| Crystal | Space group | Case | Method | Result | expt. |
|---|---|---|---|---|---|
| cubic perovskite calcium stannate | - | P = 10 GPa | rigid-ion Morse (force field) | volume per atom 12.2 Å3/atom | CaSnO3 (Pm-3m) at ambient pressure: volume = 10.97 Å³/atom (diffraction) |
| orthorhombic Ag3LaBa2O7 | Pmmm, #47 | - | r2SCAN | crystal density 6.850 g/cm^3; mean nearest-neighbour distance 2.218 Å; unit cell dimension a 4.040 Å; unit-cell edge length b 4.180 Å; lattice constant c 12.19 Å; average distance from the Ag site to the atoms in its nearest-neighbour shell 2.104 Å | - |
| tetragonal BST50 | P4/mmm, #123 | +1.5% strain applied along the [001] axis | PBEsol | total energy per atom referenced to zero strain 2.138 meV per atom; σ (uniaxial, tension positive) 3.863 GPa | - |
| wurtzite gallium arsenide | P63mc, #186 | uniaxial [11-20] strain of +3.6%, laterally clamped | PBE | calculated bandgap energy 0.00 eV | unstrained GaAs (phase not stated): band gap = 1.43 eV (E0 gap) |